{"compound": "hexagonal indium metal", "space_group": "#194", "system": "(10-10)-oriented surface, film thickness 5.7 Å", "method": "PBEsol", "vacuum work function [eV]": 4.14, "experiment": "In (I4/mmm): work function 4.09 eV (polycrystal, photoelectric effect)"}
{"compound": "WMoSi4", "space_group": "I41/amd", "system": "(001) surface, 7.8 Å film", "method": "PBEsol", "vacuum work function [eV]": 4.45}
{"compound": "Pt2GeSi", "system": "(100) film, about 7 Å thick (on the ordered crystal's own axes), with Ti for the outermost Ge", "method": "PBE", "vacuum work function [eV]": 4.28}
{"compound": "orthorhombic Ta3Ti", "space_group": "#65", "system": "(010)-oriented surface, film thickness 4.7 Å", "method": "LDA", "vacuum work function [eV]": 4.28}
{"compound": "4H-niobium(IV) selenide", "system": "ultrathin sheet, thickness of 2 layers", "method": "PBE+D3(BJ)", "vacuum work function [eV]": 5.57, "experiment": "NbSe2 (P63/mmc): work function 5.9 eV"}
{"compound": "hexagonal TiWGe", "space_group": "#189", "system": "(10-10)-oriented surface, film thickness 6.1 Å", "method": "PBE", "vacuum work function [eV]": 4.25}
{"compound": "monoclinic Al2Cu", "space_group": "#10", "system": "(001)-oriented surface, film thickness 6.5 Å", "method": "PBEsol", "vacuum work function [eV]": 4.36}
{"compound": "orthorhombic CoNiAl2", "space_group": "#51", "system": "(100)-oriented surface, film thickness 8.1 Å", "method": "r2SCAN", "vacuum work function [eV]": 4.90}
{"compound": "AuAl", "space_group": "P21/m", "system": "(010) surface, 5.2 Å film", "method": "LDA", "vacuum work function [eV]": 4.53}
{"compound": "hexagonal Mo3CrN4", "space_group": "#187", "system": "(11-20)-oriented surface, film thickness 4.2 Å", "method": "LDA", "remark": "doubtful", "vacuum work function [eV]": 4.59}
{"compound": "hexagonal indium monobismuthide", "space_group": "#194", "system": "(10-10)-oriented surface, film thickness 7.2 Å", "method": "PBEsol", "vacuum work function [eV]": 4.33}
{"compound": "LiFeP", "space_group": "P4/nmm", "system": "(100) surface, 9.2 Å film", "method": "PBE", "remark": "doubtful", "vacuum work function [eV]": 4.26}
{"compound": "orthorhombic Ba2CuO3", "space_group": "#71", "system": "(001)-oriented surface, film thickness 6.5 Å", "method": "PBEsol", "vacuum work function [eV]": 1.69}
{"compound": "NiPS3", "space_group": "C2/m", "system": "sheet, 2 layers", "method": "PBE+D3(BJ)", "remark": "not the ground state", "vacuum work function [eV]": 5.20}
{"compound": "Pt2Si3", "space_group": "P63/mmc", "system": "(0001) surface, 6.0 Å film", "method": "r2SCAN", "vacuum work function [eV]": 4.28}
{"compound": "indium(II) telluride", "system": "(110) thin film, around 13 angstroms thick, outermost indium swapped out for lead", "method": "revPBE", "vacuum work function [eV]": 3.91}
{"compound": "hcp Ir", "space_group": "P63/mmc", "system": "(0001) surface, 11.1 Å film", "method": "vdW-DF-C09", "vacuum work function [eV]": 5.33, "experiment": "Ir (fcc, Fm-3m): work function 5.3 eV (polycrystal)"}
{"compound": "RuGe", "space_group": "Pm-3m", "system": "(110) surface, 4.3 Å film", "method": "HSE06", "vacuum work function [eV]": 4.73}
{"compound": "hexagonal zirconium(III) nitride", "space_group": "#194", "system": "(10-10)-oriented surface, film thickness 8.2 Å", "method": "PBE", "vacuum work function [eV]": 2.64, "experiment": "ZrN (Fm-3m): work function 3.9 eV"}
{"compound": "rhombohedral Ge2SiC", "space_group": "#160", "system": "(11-20)-oriented surface, film thickness 8.8 Å", "method": "PBEsol", "vacuum work function [eV]": 4.53}
{"compound": "TaMoC2", "space_group": "Imm2", "system": "(100) surface, 5.9 Å film", "method": "r2SCAN", "vacuum work function [eV]": 4.11}
{"compound": "NbSSe", "system": "Br_Se center in a sheet, with 25% bromine", "method": "PBE", "remark": "doubtful", "vacuum work function [eV]": 5.83}
{"compound": "orthorhombic TiWSi4", "space_group": "#22", "system": "(110)-oriented surface, film thickness 8.0 Å", "method": "optB86b-vdW", "vacuum work function [eV]": 4.48}
{"compound": "monoclinic Ta2PdS6", "space_group": "#12", "system": "ultrathin sheet, thickness 1 layer", "method": "PBE+D3(BJ)", "vacuum work function [eV]": 5.55}
{"compound": "hexagonal CoAg", "space_group": "#187", "system": "(11-20)-oriented surface, film thickness 7.9 Å", "method": "optB88-vdW", "vacuum work function [eV]": 4.21}
{"compound": "Mg2Cd", "space_group": "Cmcm", "system": "(001) surface, 7.6 Å film", "method": "PBE", "vacuum work function [eV]": 3.85}
{"compound": "tetragonal YInN2", "space_group": "#141", "system": "(001)-oriented surface, film thickness 7.0 Å", "method": "LDA", "remark": "doubtful: the k-points may have missed a band edge, or a crossing of bands", "vacuum work function [eV]": 4.24}
{"compound": "orthorhombic NbMo5", "space_group": "#65", "system": "(010)-oriented surface, film thickness 20.0 Å", "method": "LDA", "vacuum work function [eV]": 4.84}
{"compound": "orthorhombic Hf2PbSi", "space_group": "#31", "system": "(100)-oriented surface, film thickness 4.0 Å", "method": "HSE06", "vacuum work function [eV]": 4.31}
{"compound": "orthorhombic TaWMoP3", "space_group": "#38", "system": "(010)-oriented surface, film thickness 4.9 Å", "method": "PBEsol", "vacuum work function [eV]": 4.61}
{"compound": "rhombohedral RuFeBr6", "space_group": "#146", "system": "ultrathin sheet, thickness 1 layer", "method": "rev-vdW-DF2", "remark": "doubtful", "vacuum work function [eV]": 5.99}
{"compound": "orthorhombic IrPtGe2", "space_group": "#31", "system": "(100)-oriented surface, film thickness 5.5 Å", "method": "SCAN", "vacuum work function [eV]": 4.89}